| compound | space group | case | theory | remark | magnetic moment per atom [μB/atom] | lab value |
|---|---|---|---|---|---|---|
| sodium iron zinc arsenide Na4Fe3ZnAs4 | Pmm2 | +1% strain applied along the [100] axis | GGA-PBE | - | 0.67 | - |
| MnLaSbO | P4/nmm | - | LDA | not the ground state | 0.79 | - |
| VMoP2F2 | P-6m2 | - | r2SCAN+rVV10 | - | 0.11 | - |
| intermetallic BaGd | Pm-3m | (001)-plane biaxial strain: +1% | GGA-PBE | - | 3.85 | - |
| magnesium gadolinium aluminum silicide Mg2Gd2AlSi4 | Cmce | - | PBE+U | - | 1.58 | - |
| VAgOSe | Pmm2 | - | HSEsol | - | 0.50 | - |
| intermetallic Fe3Co2Ni | P4/mmm | +1% (100) biaxial strain, out-of-plane dimension fixed | GGA-PBE | - | 2.09 | - |
| nickel oxide NiO | R-3m | +2.4% (11-20) biaxial strain, out-of-plane dimension fixed | WC | - | 0.00 | - |
| NaCl-type MnTe | - | - | LDA (VWN) | not the ground state | 2.20 | - |
| Co3AsO4F3 | R3 | - | PBE+U | - | 0.00 | - |
| chromium nickel arsenide CrNiAs | P-62m | +2.25% [11-20]/[1-100] shear strain | GGA-PBEsol | - | 0.94 | CrNiAs (P-62m): net moment = 0.37 μB/atom (at 4.2 K, from magnetisation, by an Arrott plot, on a polycrystal) |
| manganese zinc sulfide MnZnS2 | Cm | (001)-plane biaxial strain: +0.5% | RPBE | - | 0.00 | - |